Simulation summary

vanadium aluminium carbide (R-3m, #166), fixed Ti₂AlC cell
functional: DFT (PBEsol)
density of states within about 0.2 eV of the Fermi level: 0.884 states/eV per atom
mean Fermi velocity: 2.374 10⁵ m/s
Drude plasma energy (mean over directions): 3.574 eV
Drude plasma energy (in the basal plane): 3.395 eV
resistivity times mean free path, ρλ (mean over directions): 12.14 10⁻¹⁶ Ω m²
resistivity times mean free path, ρλ (in the basal plane): 13.51 10⁻¹⁶ Ω m²

TaMo₅ (Cmmm, #65)
functional: DFT (r2SCAN)
lowest optical phonon at the zone centre (negative if imaginary): 160.7 cm⁻¹

MgZrIrIn (F-43m), +3% biaxial strain in the (001) plane, other dimensions held
functional: LAK
energy relative to the unstrained cell: 26.68 meV/atom
mean in-plane stress, positive in tension: 7.202 GPa

CeNI (P4/nmm)
functional: optB88-vdW
volume: 25.2 Å³/atom

CuGa₃P₂Te₂ (P-4m2, #115)
functional: DFT (r2SCAN)
remark: doubtful
mean electron mass: 0.16 m_e

GdAgO₂ (R-3m, #166)
functional: hybrid DFT (HSE06)
volume: 17.3 Å³/atom

TaMo2WN4 (Amm2)
functional: hybrid DFT (HSE06)
bulk modulus: 388 GPa

RuPtO₄ (Cmmm, #65), under 6 GPa pressure
functional: optPBE-vdW
remark: without LO-TO splitting
top optical phonon: 725 cm-1

CsCl-type NiMn, +3% uniaxial strain parallel to [111]
functional: DFT (PBEsol)
volume: 12.0 Å³/atom
measured: unstrained NiMn (Pm-3m): volume = 13.23 Å³/atom (diffraction)

Ta3Al2 (P4/mbm)
functional: DFT (PBEsol)
density of states within about 0.2 eV of the Fermi level: 0.312 states/eV per atom
shear modulus (Hill average): 116.1 GPa
Young's modulus (Hill average): 288.0 GPa
elastic constant C11: 328.6 GPa
elastic constant C12: 111.0 GPa
elastic constant C13: 126.9 GPa

AuAg₃ (Pmm2, #25)
functional: hybrid DFT (HSE06)
remark: doubtful: it includes the strain energy of another functional's geometry
energy of formation: -0.02 eV/atom

MoWRh₆ (P-6m2, #187)
functional: DFT (r2SCAN)
volume: 14.0 Å³/atom